anorpiment (As2S3): calculated and measured properties

Volume. Calculations give 23.6 Å³/atom with PET-OMat-S+D3(BJ) (machine-learned potential), 24.62 Å³/atom with r2SCAN+D3(BJ), 21.29 Å³/atom with PET-OMAD-S+D3(BJ) (machine-learned potential), 24.26 Å³/atom with rev-vdW-DF2, 24.97 Å³/atom with r2SCAN+D4, 25.22 Å³/atom with rVV10, 22.22 Å³/atom with DFT (LDA) and 24.69 Å³/atom with r2SCAN+rVV10. In the lab it is 24.42 Å³/atom (diffraction).